r²SCAN predicts that orthorhombic BiGaZr2 (Amm2, #38) has a DOS near EF (about ±0.2 eV) of 0.333 states/eV per atom and a mean magnitude of the group velocity on the Fermi surface of 3.840 10⁵ m/s.
GGA-PBEsol predicts that rhombohedral Zn4MgO5 (R3m, #160) has a computed minimum vertical band gap of 0.889 eV. In experiments on Zn0.8Mg0.2O (alloy, Fm-3m), the smallest direct gap is 4.73 eV (film, abstract says band gap).
GGA-PBE predicts that rhombohedral SnZn2SiO6 (R3, #146) has an E_f of -1.76 eV/atom.
PET-OMat-S (machine-learned potential) gives orthorhombic NbTa2TiO8 (Cmm2, #35) a volume of 11.8 Å3/atom.
GGA-PBEsol predicts that orthorhombic TaBiSr2O6 (Amm2, #38) has a computed minimum vertical band gap of 1.726 eV.
GGA-PBEsol predicts that hexagonal NiCoSSe (P-6m2, #187) (remark: doubtful: it includes the strain energy of another functional's geometry) has an E_f of -0.27 eV/atom.
GGA-PBE gives orthorhombic GeSiO4 (Cmmm, #65) a lattice parameter a of 6.126 Å, a b-axis lattice constant of 6.202 Å, a length of lattice vector c of 2.801 Å, a density ρ of 5.141 g/cm^3, a mean distance to the closest neighbouring atom of 1.823 Å and a smallest first-neighbour distance of silicon of 1.809 Å.
MACE-MPA-0 (machine-learned potential) gives cubic niobium(IV) carbide (NbC) (Fm-3m, #225) (at the lattice parameters of VC) a speed of sound (longitudinal, polycrystalline) of 10.54 km s⁻¹, a polycrystalline shear wave velocity of 5.549 km s⁻¹ and a Debye temperature from elastic constants of 888.6 K. In experiments on unstrained NbC (NaCl type, Fm-3m), the Debye temperature is 637 K (298 K, diffraction, X-ray Debye-Waller factors).
GGA-PBE predicts that rhombohedral LiBrF6 (R-3, #148) (remark: doubtful) has a hole eff. mass (directional harmonic avg.) of 6.457 m_e.
GFN1-xTB (tight binding) gives ZrTi3N4 (C2/m) (+2% biaxial strain in the (010) plane) a volume of 9.6 Å3/atom.
GGA-PBE gives rhombohedral TiHf3N4 (R-3m, #166) (+3% (0001) biaxial strain, out-of-plane dimension fixed) a DOS near EF (about ±0.2 eV) of 0.340 states/eV per atom.
r²SCAN predicts that CoMnFeO4 (C2/c) has a total magnetic moment per atom of 0.84 μB/atom.
PET-OMat-S (machine-learned potential) gives monoclinic NiCo3SiGe (Pm, #6) (biaxial ε∥ = +3%, (010) plane) a volume of 11.5 Å3/atom.
LDA predicts that TeSO6 (R-3) (at 4.5 GPa) has a volume of 8.9 Å3/atom.
PBE0@PBE gives hexagonal SiCO4 (P6_3mc, #186) a computed band gap of 8.32 eV.
LDA gives trigonal In2PSb (P3m1, #156) (uniaxially strained by +1% along [0001]) a strain energy of 0.878 meV atom⁻¹ and an axial stress under uniaxial loading (tensile positive) of 0.965 GPa.